First-principles data

DFT (r2SCAN) run on MgZn3S4 (C2/m, #12) finished: mean atomic volume = 16.6 Å³/atom
DFT (r2SCAN) run on CuInSiS4 (I-4, #82) finished: mean atomic volume = 21.8 Å³/atom
DFT (PBEsol) run on ScAlF6 (Fm-3m, #225) finished: mean atomic volume = 13.9 Å³/atom
DFT-LDA run on BC8 Si, ε_[111] = +2.4%, uniaxial finished: mean atomic volume = 18.1 Å³/atom; vs measured: unstrained Si (Ia-3): volume = 18.26 Å³/atom (diffraction)
DFT-LDA run on CuAgSn (P4/nmm, #129) finished: mean atomic volume = 18.5 Å³/atom
DFT (PBEsol) run on TbRu2B2 (I4/mmm) finished: mean atomic volume = 13.9 Å³/atom
r2SCAN+D3(BJ)-ATM run on Ta5V (P4/mmm, #123), ε_[110] = +3%, uniaxial finished: mean atomic volume = 17.3 Å³/atom
PET-OMat-S (machine-learned potential) run on TiZnGa2 (C2/m, #12) finished: mean atomic volume = 15.4 Å³/atom
DFT (r2SCAN) run on AlAg2InO4 (P-3m1, #164) finished: mean atomic volume = 12.8 Å³/atom
optB88-vdW run on Hf2GaN (R3m, #160), under 10 GPa pressure finished: mean atomic volume = 14.7 Å³/atom
DFT (PBEsol) run on β-PbO2 (P42/mnm, #136) finished: mean atomic volume = 14.1 Å³/atom; vs measured: volume = 13.88 Å³/atom (diffraction)
DFT (r2SCAN) run on Sn5S2Se2Te (R3m, #160) finished: mean atomic volume = 27.7 Å³/atom
PET-OMAD-S (machine-learned potential) run on Sc3GaO (Pm-3m, #221) finished: mean atomic volume = 15.9 Å³/atom
DFT (r2SCAN) run on Y6C3Se2S (C2/m, #12), (001) biaxial strain, ε = +0.5% finished: mean atomic volume = 20.0 Å³/atom
hybrid DFT (HSE06) run on InP (P63/mmc, #194) finished: mean atomic volume = 20.9 Å³/atom; vs measured: InP (F-43m): volume = 25.41 Å³/atom (diffraction)
MACE-MPA-0+D3(BJ) (machine-learned potential) run on AcScTeO6 (P312, #149), ε_[0001] = +1%, uniaxial finished: mean atomic volume = 14.8 Å³/atom